Simulation summary

At the DFT-r2SCAN level, LiInAs in P-3m1 (on the lattice of LiInP) shows a calculated smallest valence-to-conduction band gap at the same k-point of 0.902 eV.
According to r2SCANh, ordered Ge0.125Si0.875 in Cmm2 has a calculated smallest valence-to-conduction band gap at the same k-point of 0.993 eV.
At the mBJ level, ordered Ga1.5Al0.5PN in Pm shows a directional harmonic mean hole mass ⟨1/mh*⟩⁻¹ of 0.513 mₑ.
According to DFT-r2SCAN, Ca2V2O7 in C2/m has a volumetric mass density of 2.996 g/cc, an average nearest-neighbor distance of 1.820 angstrom, a lattice parameter a of 7.235 angstrom, a length of lattice vector b of 9.284 angstrom, a unit cell dimension c of 4.965 angstrom and a β (conventional cell) of 102.2 degrees.
At the DFT-r2SCAN level, CdZn2In2O6 in R3m (+3% biaxial strain in the (11-20) plane) shows an average in-plane stress (σxx + σyy)/2 (tensile > 0) of 5.428 GPa.
At the DFT-PBEsol level, Ru3Al2Si in P4/mmm shows a wavenumber of the lowest-lying optical phonon at the Brillouin zone centre (negative if imaginary) of 106.7 cm-1.
According to r2SCAN+rVV10, GaGeTe in C2/m (+1.5% uniaxial strain along [100]) has a lattice parameter a of 7.122 angstrom, a length of lattice vector b of 4.037 angstrom, a unit cell dimension c of 11.89 angstrom, a volumetric mass density of 5.354 g/cc, an average nearest-neighbor distance of 2.504 angstrom and a shortest Ge–X distance (X in the first shell) of 2.426 angstrom. Experiment gives unstrained GaGeTe (rhombohedral, R-3m) a density of 5.3 g/cm³ (directly measured, below X-ray density).
According to DFT-HSE06, Zn4SnGeO8 in C2/m has a calculated band gap of 2.32 eV.
According to DFT-PBEsol, K3RbBeSb2 in R3m (remark: doubtful) has a mean electronic dielectric constant ε∞ of 4.945 and a n_avg (long-wavelength limit, mean over directions) of 2.224.
At the PET-MAD-S 1.6+D3(BJ) (machine-learned potential) level, Al2O3 in R3m (+2.4% biaxial strain in the (10-10) plane, other dimensions held) shows a strain energy per atom of 15.35 meV per atom and an average in-plane stress (σxx + σyy)/2 (tensile > 0) of 10.86 GPa.
According to PET-OMat-S (machine-learned potential), ordered Mg0.75Hg0.25Te in P-43m has an atomic volume of 35.1 Å^3/atom.
At the DFT-PBEsol level, LuCoIrGe2 in I-4m2 (remark: without LO-TO splitting) shows a highest optical phonon frequency at Γ of 307 cm-1.
At the HSE12s level, In2Ga3AsBi4 in R3m (on the lattice of In2Al3AsBi4) shows a density of states within about 0.2 eV of the Fermi energy of 0.077 states/eV per atom.
At the PBE0-1/3 level, SO3 in P21/c (+1% biaxial strain in the (010) plane) shows a calculated band gap of 9.24 eV.
At the DFT-r2SCAN level, monoclinic Ga2O3 (-2% biaxial strain in the (001) plane) shows an atomic volume of 10.2 Å^3/atom. In experiments on unstrained Ga2O3 (C2/m), the volume is 10.44 Å³/atom (273 K, diffraction).
According to DFT-r2SCAN, Ba3Ga3Ge2SbO14 in P321 (remark: doubtful) has a directional harmonic mean hole mass ⟨1/mh*⟩⁻¹ of 5.963 mₑ.